DFT results

Crystal; Symmetry; Theory; Remark; Computed energy gap [eV]; observed
Sr2NdTaO6; P21/c; HSE; 4f levels left out; 5.29; -
BaNaP; P-62m, No. 189; GW (G0W0@r2SCAN); -; 1.82; -
VTlS3; Cmc2_1, No. 36; HSE06 with spin-orbit coupling; -; 0.18; -
AgRb3CsSb; Cmcm, No. 63; r²SCAN; -; 0.61; -
CuTe2Cl; P2_1/c, No. 14; HSE; -; 1.19; optical gap 1.2 eV (single crystal, 298 K, spectral reflectance)
TlLuS2O8; C2/m, No. 12; r2SCAN+rVV10; -; 5.83; -
GaAgSiTe4; I-4, No. 82; DD-RSH-CAM with spin-orbit coupling; -; 1.88; -
KAuO2; Cmcm; HSE; -; 3.23; -
chalcopyrite copper aluminum sulfide; -; r²SCAN; -; 2.26; band gap 3.49 eV (300 K, optical)
Pb2Si2PoO8; R-3m; HSE; -; 3.27; -
Bi3CsS5; Pnma, No. 62; r2SCAN+rVV10; -; 1.63; -
Pd2SrP2; P4/mmm, No. 123; r²SCAN; -; 0.00; Pd2SrP2 (I4/mmm): band gap 0 eV (a metal, no gap)
CdBiSe2Cl; C2/m, No. 12; HSE; -; 1.99; -
PtTeSe; P3m1, No. 156; optB86b-vdW; -; 0.00; -
CaSiP2; I-42d; r2SCAN+rVV10; -; 1.57; -
Pd2Sr2SiP; P-6m2, No. 187; r²SCAN; -; 0.00; -
ZrTlTe3; Pmmn, No. 59; r2SCAN+rVV10; -; 0.00; -
BaBi3; Pm-3m; r2SCAN+rVV10; -; 0.00; -
InTaSe2; P-6m2; HSE; -; 0.00; -
AlZnPtSc; F-43m, No. 216; r²SCAN; -; 0.00; -
Na2GeSe3; Cmc21; DD-RSH-CAM with spin-orbit coupling; -; 3.56; Na2GeSe3 (P21/c): band gap 2.6 eV (absorption edge in optical transmission)
MoFeGa6; Pmn21; r²SCAN; -; 0.00; -
LuSF; P4/nmm, No. 129; HSE; -; 2.35; -
CaSrN; R3m, No. 160; r2SCAN+rVV10; -; 0.00; -